HSE06 gives In3Al3P5Sb in P3m1 ((10-10)-plane biaxial strain: +1.5%) a calculated VBM–CBM gap of 0.00 eV. B1WC gives CuAlSTe in Pmm2 a calculated VBM–CBM gap of 1.19 eV. HSE06 predicts that Pb2Sn4Se5Te in P3m1 has a calculated VBM–CBM gap of 0.37 eV. HSE06+D3(BJ) predicts that TiSnTaS6 in P3m1 (-1% strain applied along the [11-20] axis) has a calculated VBM–CBM gap of 0.00 eV. HSE06 predicts that 4H-GeC in P63mc (-4.5% uniaxial strain along [0001], other dimensions held) has a calculated VBM–CBM gap of 2.61 eV. HSE06 gives SrCaPd2CuGe3 in P1 (under uniaxial strain of +2% in the [001] direction, other dimensions fixed) a calculated VBM–CBM gap of 0.00 eV. LDA predicts that Ca2Au4GaGe3 in P-4m2 has a calculated VBM–CBM gap of 0.00 eV. PBEsol+DMFT predicts that Hf3TiO2 in C2/m has a calculated VBM–CBM gap of 0.00 eV. PBEsol gives In3Bi3Se7S in R3m ((11-20)-plane biaxial strain: +2.25%) a calculated VBM–CBM gap of 0.00 eV. MVS predicts that spinel NiIn2O4 (in the ferromagnetic phase) has a calculated VBM–CBM gap of 0.00 eV. HSE06 predicts that LaInZnTe3 in Cmcm has a calculated VBM–CBM gap of 1.68 eV. OFR2 predicts that La2NiGa10 in I4/mmm (+3% biaxial strain in the (100) plane) has a calculated VBM–CBM gap of 0.00 eV. r2SCAN predicts that Pb2ZnO2Cl2 in C2/m has a calculated VBM–CBM gap of 2.91 eV. rVV10 gives C6H5FN2 in P-1 a calculated VBM–CBM gap of 3.44 eV. GW (G₀W₀@HSE06) predicts that MgH12TeO9 in R3 has a calculated VBM–CBM gap of 7.19 eV. HSE06 gives Ni5CuP in P4/mmm a calculated VBM–CBM gap of 0.00 eV. LDA predicts that W2SSeTe2 in P3m1 has a calculated VBM–CBM gap of 0.38 eV. CAM-B3LYP predicts that CaMgPb2P4 in C2 has a calculated VBM–CBM gap of 3.38 eV. HSE12 predicts that Co2NiIn2 in R3m has a calculated VBM–CBM gap of 0.00 eV. DSH gives BaSrNb4O12 in P2/m ((100)-plane biaxial strain: +1.2%) a calculated VBM–CBM gap of 4.87 eV. As measured, unstrained Sr0.5Ba0.5Nb2O6 (tetragonal tungsten bronze, P4bm) has a band gap of 3.26 eV (ceramic, spectroscopic ellipsometry). mBJ predicts that Ba4Al6O12Te in I-43m (using the Sr4Al6O12Te cell parameters) has a calculated VBM–CBM gap of 5.09 eV. GFN1-xTB (tight binding) predicts that AlB3N4 in Cm (remark: doubtful: it relaxed to a cell whose proportions differ from the given one's by over 8%) has a calculated VBM–CBM gap of 0.44 eV. HSE12 gives V2FePt9 in P4/mmm (remark: doubtful: the cell isn't fully relaxed) a calculated VBM–CBM gap of 0.00 eV. HSE06 gives Ga2Al3N5 in C2/m a calculated VBM–CBM gap of 3.90 eV. Experiment gives Ga2Al3N5 (alloy, P63mc) a band gap of 5.0 eV (film, 10 K, band-edge photoluminescence peak). SCAN gives Na2AgAuSe2 in P-6m2 (using the Na2AgAuTe2 cell parameters) a calculated VBM–CBM gap of 0.00 eV. r2SCAN gives Ti2Pd3NiGe3 in Amm2 (+1.5% biaxial strain in the (001) plane) a calculated VBM–CBM gap of 0.00 eV. rVV10 predicts that Ga2Te2ClBr in Cm has a calculated VBM–CBM gap of 0.80 eV. HSEsol+SOC gives Ti3TaC3 in Cmcm ((010)-plane biaxial strain: -0.8%) a calculated VBM–CBM gap of 0.00 eV. rVV10 gives C22H12S4 in P-1 (at 4 GPa) (remark: doubtful: the cell isn't fully relaxed) a calculated VBM–CBM gap of 1.27 eV. PBEsol gives R-Nb2O5 ((010)-plane biaxial strain: +1%) a calculated VBM–CBM gap of 2.23 eV. In the lab, unstrained Nb2O5 (phase not stated) shows a band gap of 3.41 eV. HSE06 predicts that Rh2In2Sn in P-3m1 has a calculated VBM–CBM gap of 0.00 eV. HSE06 predicts that Ba4Zn6TlCdSn8 in I-42m has a calculated VBM–CBM gap of 0.00 eV.